Computed values

According to PBEsol, Hg$_{2}$Sn$_{2}$SeTe$_{3}$ in R-3m, rhombohedral (on the lattice of Pb2Hg2SeTe3) has a density of electronic states g(E) within roughly 0.2 eV on either side of the Fermi level of 0.343 states/eV per atom.
According to PBEsol, Hg4SSe2Te in P2/m (remark: doubtful) has a density of electronic states g(E) within roughly 0.2 eV on either side of the Fermi level of 0.501 states/eV per atom.
At the r²SCAN+SOC level, ZnCu$_{2}$LiSc$_{4}$ in R-3m, rhombohedral shows a density of electronic states g(E) within roughly 0.2 eV on either side of the Fermi level of 0.799 states/eV per atom.
According to r²SCAN-L, FeNi$_{3}$ in P6$_{3}$/mmc, hexagonal has a density of electronic states g(E) within roughly 0.2 eV on either side of the Fermi level of 0.781 states/eV per atom, a spin polarization ratio near the Fermi energy of -63.10 %, a maximum spin magnetic moment on a single atom of 2.939 μ_B and an energy per atom referenced to the Pm-3m structure of 14.58 meV atom⁻¹. As measured, FeNi3 (Cu3Au type, Pm-3m) has an ordered moment of 2.97 μB (for Fe, ordered, neutron diffraction).
According to LDA, Zn$_{5}$Pd$_{4}$Rh in P4/mmm, tetragonal (+3% uniaxial strain along [001]) has a density of electronic states g(E) within roughly 0.2 eV on either side of the Fermi level of 0.357 states/eV per atom.
At the LDA level, Mo$_{2}$Nb$_{2}$CN$_{3}$ in P3m1, trigonal (at 3 GPa) shows a density of electronic states g(E) within roughly 0.2 eV on either side of the Fermi level of 0.414 states/eV per atom.
At the r2SCAN level, Heusler GaCo$_{2}$Ti shows a density of electronic states g(E) within roughly 0.2 eV on either side of the Fermi level of 0.336 states/eV per atom, an average Fermi velocity of 4.188 10⁵ m/s, a spin polarization ratio near the Fermi energy of 78.73 %, a G$_{H}$ of 100.7 GPa, a Hill-averaged Young's modulus of 256.5 GPa and a C$_{11}$ of 283.2 GPa.
According to HSE06, Sn$_{2}$VS$_{4}$Se$_{2}$ in C2/m, monoclinic has a density of electronic states g(E) within roughly 0.2 eV on either side of the Fermi level of 0.242 states/eV per atom, a spin polarization ratio near the Fermi energy of 63.73 % and a maximum spin magnetic moment on a single atom of 1.722 μ_B.
At the MN12-SX level, PtNbS$_{4}$ in P2/m, monoclinic shows a density of electronic states g(E) within roughly 0.2 eV on either side of the Fermi level of 0.334 states/eV per atom.
According to vdW-DF-cx, Re$_{7}$V in P4/mmm, tetragonal has a density of electronic states g(E) within roughly 0.2 eV on either side of the Fermi level of 0.921 states/eV per atom.
At the revTPSS level, Pt$_{2}$Ta in Fd-3m, cubic (on the lattice of TaCo2) shows a density of electronic states g(E) within roughly 0.2 eV on either side of the Fermi level of 0.650 states/eV per atom.
According to PBEsol, Co2B in I4/mcm (at 2.5 GPa) has a density of electronic states g(E) within roughly 0.2 eV on either side of the Fermi level of 1.046 states/eV per atom, a spin polarization ratio near the Fermi energy of -48.86 % and a maximum spin magnetic moment on a single atom of 0.926 μ_B. As measured, Co2B (I4/mcm) at ambient pressure has an ordered moment of 0.81 μB (single crystal, for Co, magnetometry).
According to r²SCAN-L, Cr4Mo3 in C2/m (on the lattice of Ti4Mo3) has a density of electronic states g(E) within roughly 0.2 eV on either side of the Fermi level of 0.900 states/eV per atom.
According to PBEsol, B2 scandium monoarsenide has a density of electronic states g(E) within roughly 0.2 eV on either side of the Fermi level of 0.903 states/eV per atom.
According to PBEsol+D3, Ga$_{2}$SrAs$_{2}$ in P6$_{3}$/mmc, hexagonal (on the lattice of SrGa2P2) has a density of electronic states g(E) within roughly 0.2 eV on either side of the Fermi level of 0.038 states/eV per atom.
At the TASK level, GaMnV$_{2}$ in Ama2, orthorhombic shows a density of electronic states g(E) within roughly 0.2 eV on either side of the Fermi level of 0.580 states/eV per atom.
At the HSE06 level, IrLa$_{2}$Ba in R-3m, rhombohedral (+0.5% biaxial strain in the (0001) plane) shows a density of electronic states g(E) within roughly 0.2 eV on either side of the Fermi level of 0.765 states/eV per atom, a strain energy E$_{s}$ of 0.392 meV atom⁻¹ and a mean biaxial stress (tension positive) of 0.319 GPa.
At the TM level, NbNi5 in F-43m (at 3 GPa) shows a density of electronic states g(E) within roughly 0.2 eV on either side of the Fermi level of 0.728 states/eV per atom.
At the r2SCAN level, Au$_{2}$GdSi$_{2}$ in P4/nmm, tetragonal shows a density of electronic states g(E) within roughly 0.2 eV on either side of the Fermi level of 0.284 states/eV per atom, a spin polarization ratio near the Fermi energy of 1.86 % and a maximum spin magnetic moment on a single atom of 6.803 μ_B.
At the r²SCAN-L level, AuAgPt$_{6}$ in P4/mmm, tetragonal (+3% biaxial strain in the (001) plane) shows a density of electronic states g(E) within roughly 0.2 eV on either side of the Fermi level of 0.968 states/eV per atom and a mean biaxial stress (tension positive) of 4.209 GPa.
According to HSE06, CuNi3Sn3 in Cm (on the lattice of AuNi3Sn3) has a density of electronic states g(E) within roughly 0.2 eV on either side of the Fermi level of 0.347 states/eV per atom.
At the HSE06 level, AlNi$_{2}$Cd in P4/mmm, tetragonal shows a density of electronic states g(E) within roughly 0.2 eV on either side of the Fermi level of 0.402 states/eV per atom and an average Fermi velocity of 6.956 10⁵ m/s.
At the SCAN+rVV10 level, Zr$_{4}$HfC$_{4}$P in I4/mmm, tetragonal shows a density of electronic states g(E) within roughly 0.2 eV on either side of the Fermi level of 0.184 states/eV per atom.
According to r²SCAN+rVV10, Ni$_{2}$Mo$_{5}$ in C2/m, monoclinic has a density of electronic states g(E) within roughly 0.2 eV on either side of the Fermi level of 0.781 states/eV per atom.
At the r2SCAN level, W$_{5}$Mo$_{4}$ in C2/m, monoclinic (-3% biaxial strain in the (001) plane, other dimensions held) shows a density of electronic states g(E) within roughly 0.2 eV on either side of the Fermi level of 0.466 states/eV per atom, a strain energy E$_{s}$ of 68.87 meV atom⁻¹ and a mean biaxial stress (tension positive) of -24.53 GPa.
According to r²SCAN-L, Ir2Co7Ni in P3m1 (at 10 GPa) has a density of electronic states g(E) within roughly 0.2 eV on either side of the Fermi level of 0.928 states/eV per atom, a spin polarization ratio near the Fermi energy of -27.59 % and a maximum spin magnetic moment on a single atom of 1.725 μ_B.
At the HISS level, MnTbSb$_{2}$ in P4/nmm, tetragonal (+2.4% biaxial strain in the (001) plane) shows a density of electronic states g(E) within roughly 0.2 eV on either side of the Fermi level of 0.361 states/eV per atom, a spin polarization ratio near the Fermi energy of 36.40 % and a maximum spin magnetic moment on a single atom of 6.164 μ_B.
At the LDA level, VHf$_{2}$Se$_{4}$Te$_{2}$ in C2/m, monoclinic (at 6 GPa) shows a density of electronic states g(E) within roughly 0.2 eV on either side of the Fermi level of 0.533 states/eV per atom, a spin polarization ratio near the Fermi energy of 60.27 % and a maximum spin magnetic moment on a single atom of 1.478 μ_B.
According to PBEsol, SnGaFe$_{4}$Os$_{2}$ in Amm2, orthorhombic (+2.4% biaxial strain in the (010) plane, other dimensions held) has a density of electronic states g(E) within roughly 0.2 eV on either side of the Fermi level of 0.902 states/eV per atom, a spin polarization ratio near the Fermi energy of -7.85 %, a maximum spin magnetic moment on a single atom of 2.365 μ_B, a strain energy E$_{s}$ of 19.51 meV atom⁻¹ and a mean biaxial stress (tension positive) of 9.413 GPa.
According to LAK, Y4AuAl3 in Pmm2 has a density of electronic states g(E) within roughly 0.2 eV on either side of the Fermi level of 0.745 states/eV per atom.
According to PBEsol+SOC, BiCr$_{2}$Te$_{6}$ in P-31m, trigonal has a density of electronic states g(E) within roughly 0.2 eV on either side of the Fermi level of 0.498 states/eV per atom, a maximum spin magnetic moment on a single atom of 2.631 μ_B and a largest orbital moment magnitude on any atom of 0.024 μ_B.
At the PBEsol level, Sn$_{3}$Si$_{2}$C$_{3}$ in Fmm2, orthorhombic (on the lattice of Ge3Si2C3) shows a density of electronic states g(E) within roughly 0.2 eV on either side of the Fermi level of 0.107 states/eV per atom.